Computed values

Crystal & Symmetry & Case & Functional & Remark & Volume [Å³/atom] & measured \\
\hline
FeCdGa5 & Ama2 & - & DFT (PBEsol) & - & 16 & - \\
FeCo$_{2}$Sn & P4/mmm & - & DFT-LDA & doubtful: it relaxed to a cell whose proportions differ from the given one's by over 8% & 12 & - \\
stannite Cu2HgSnSe4 & I-42m & - & DFT (PBEsol) & - & 24 & volume = 24.25 Å³/atom (diffraction) \\
BiAsTe3 & R3m & - & r2SCAN+D3(BJ) & - & 31 & - \\
LaAu$_{4}$Pb$_{3}$ & P4/mmm & - & DFT (PBEsol) & - & 25 & - \\
CeNiHg & P$\bar{6}$2m & - & SevenNet-l3i5 (machine-learned potential) & - & 21 & - \\
Ru$_{2}$Al$_{3}$ & I4/mmm & -0.75% uniaxial strain along [100] & SevenNet-l3i5 (machine-learned potential) & - & 14 & - \\
MgSnN2 & R-3m & - & r2SCAN+D3(BJ) & - & 11 & - \\
PuIn$_{3}$ & P4/mmm & - & SevenNet-0 (machine-learned potential) & not the ground state & 25 & - \\
ScTiAg$_{4}$ & P4/mmm & - & SOGGA & - & 17 & - \\
CoNiB$_{2}$ & Amm2 & - & DFT (PBEsol) & - & 8 & - \\
Al2B2N3As & R3m & - & PET-OMAD-S (machine-learned potential) & - & 10 & - \\
BaSrCaFeO$_{6}$ & F$\bar{4}$3m & - & r2SCAN meta-GGA & - & 13 & - \\
Heusler UNi$_{2}$In & - & +1.2% biaxial strain in the (001) plane & DFT (PBEsol) & - & 16 & - \\
InZr$_{3}$Bi$_{5}$ & P6/mmm & - & PET-OMat-S (machine-learned potential) & - & 32 & - \\
SrIr$_{2}$SiGe & I4mm & - & r2SCAN meta-GGA & - & 18 & - \\
Ni$_{2}$SiGe & Fm$\bar{3}$m & at 8 GPa & rev-vdW-DF2 & - & 12 & - \\
RbMg$_{4}$Sb$_{3}$ & P4/mmm & -1% uniaxial strain along [001] & AM05 & - & 31 & - \\
LiTaO$_{2}$ & P3m1 & P3m1 order with 38% unlike pairs & r2SCAN meta-GGA & - & 10 & - \\
LaZn5 & F-43m & - & r2SCAN meta-GGA & - & 18 & LaZn5 (P6/mmm): volume = 18.36 Å³/atom (296 K, diffraction) \\
Ca$_{2}$MgCu$_{2}$ & Immm & - & BEEF-vdW & - & 24 & - \\
InAlTe$_{2}$ & Cm & +1.5% uniaxial strain along [100] & DFT (PBEsol) & - & 30 & - \\
PtTl2F6 & P-3m1 & -1.5% uniaxial strain along [1-100] & DFT (PBEsol) & - & 16 & - \\
VMnAl$_{2}$ & P4/mmm & +3% biaxial strain in the (001) plane & DFT (PBEsol) & - & 14 & - \\